Simulation summary

HfPtSe4 (C2/m), -1.5% biaxial strain in the (100) plane by r2SCAN+D3(BJ) → lattice constant a 13.55 Å, lattice constant b 3.664 Å, lattice constant c 6.108 Å, density 8.214 g/cm³, mean distance to the nearest neighbour 2.558 Å, shortest distance from Se to its first shell of neighbours 2.533 Å
Fe3Co3Si2 (R3m) by MS2 → density of states within about 0.2 eV of the Fermi level 0.215 states/eV per atom, spin polarisation near the Fermi level 73.07 %, largest spin moment on one atom 2.852 μB
Pb2CdBr6 (P3m1) by LDA → elastic constant C13 14.42 GPa, elastic constant C33 25.89 GPa, elastic constant C44 8.34 GPa
Sn2ZnO3 (C2/m) by r2SCAN → theoretical smallest direct gap 1.992 eV
HgF2 (Fm-3m) by PBEsol → volume 14.4 Å³ per atom [experiment: volume = 14.17 Å³/atom (diffraction)]
Ba2ZnBi2 (Ibam), -1.5% biaxial strain in the (010) plane by HSE06@PBE (remark: doubtful: the step to a band edge, which was taken from another method's bands, may not hold here) → theoretical band gap 0.52 eV
SnSi2Ge3 (Imm2) by SevenNet-0 (machine-learned potential) → bulk modulus 56 GPa
Mo3ReS8 (Imm2), -1.5% biaxial strain in the (010) plane by PBE+D3(BJ) → lattice constant a 3.086 Å, lattice constant b 24.26 Å, lattice constant c 5.371 Å, density 6.033 g/cm³, mean distance to the nearest neighbour 2.386 Å, shortest distance from Re to its first shell of neighbours 2.372 Å
SnO2 (Fd-3m) by PBE → volume 29.5 Å³ per atom [experiment: SnO2 (P42/mnm): volume = 11.91 Å³/atom (diffraction)]
Ta2S5 (I4/mmm) by PBE → volume 34.4 Å³ per atom
Co3C (Pnma), -2.4% uniaxial strain along [100] by LDA → net moment 0.76 μB per atom
MnP-type PtGe, +2.25% biaxial strain in the (001) plane by LDA → density of states within about 0.2 eV of the Fermi level 0.246 states/eV per atom, energy relative to the unstrained cell 11.35 meV/atom, mean in-plane stress, positive in tension 5.021 GPa
LiCuInS3 (Imm2) by PBE → longest distance from Cu to its first shell of neighbours 2.330 Å
CoAl2O4 (Fd-3m) by r2SCAN → largest spin moment on one atom 2.650 μB [experiment: ordered moment = 1.9 μB (spinel, for Co, collinear, along [001])]
RbLiF2 (C2/c), +1.6% uniaxial strain along [100] by PBEsol → energy relative to the unstrained cell 0.612 meV/atom, uniaxial stress, positive in tension 0.795 GPa
VTaO2Se2 (Cmmm) by PBE (remark: doubtful: the average over energy may be far from the value at the Fermi level itself, and can even change the other way) → density of states within about 0.4 eV of the Fermi level 0.496 states/eV per atom